* Ga₆NP₅ (space group P3m1), +1% biaxial (0001) strain at constant perpendicular cell length: r2SCAN meta-GGA calculated band gap 0.0 eV
* ScZr₄TiSn₄ (space group P4/m): r2SCAN meta-GGA calculated band gap 0.0 eV
* cubic perovskite KUO₃: TM calculated band gap 0.9 eV
* Ba₂ZrSnO₆ (space group P4/mmm): GW (G0W0 from PBEsol) calculated band gap 5.2 eV; vs observed: BaZr0.5Sn0.5O3 (alloy, Pm-3m): band gap 4.2 eV (UV-vis diffuse reflectance at room temperature)